crystal & space group & system & functional & volume [Å³ per atom] & lab value \\
\hline
ordered Sc4ZrMg0.5Zn0.5 & No. 139 & - & HSEsol & 22.8 & - \\
Ir2ZrCa & No. 123 & -3% (001) biaxial strain & r2SCAN+SOC & 18.2 & - \\
Sn5Ge4Si3 & P3m1 & - & GFN1-xTB (tight binding) & 27.2 & - \\
ordered Cs0.5K1.5Se & No. 115 & - & r²SCAN & 41.2 & - \\
Cd3HgSTe3 & Pm & - & PET-OMAD-S (machine-learned potential) & 31.8 & - \\
CuAu & No. 221 & - & EAM (force field) & 14.2 & CuAu (P4/mmm): volume 14.39 Å³/atom (diffraction) \\
ScCu3 & No. 139 & - & GGA-PBEsol & 13.6 & - \\
Ga3AsSb2 & No. 119 & - & GGA-PBEsol & 26.5 & - \\
AlGa4As3N2 & No. 5 & - & PET-OMat-S+D3(BJ) (machine-learned potential) & 17.2 & - \\
ZrTi3Sb2P2 & P3m1 & - & HSE & 18.4 & - \\
rock-salt ZrC & Fm-3m & - & rSCAN & 13.0 & volume 12.98 Å³/atom (298 K, diffraction) \\
BiScO3 & No. 9 & -1.5% (001) biaxial strain & r²SCAN & 13.5 & unstrained BiScO3 (C2): volume 13.73 Å³/atom (diffraction) \\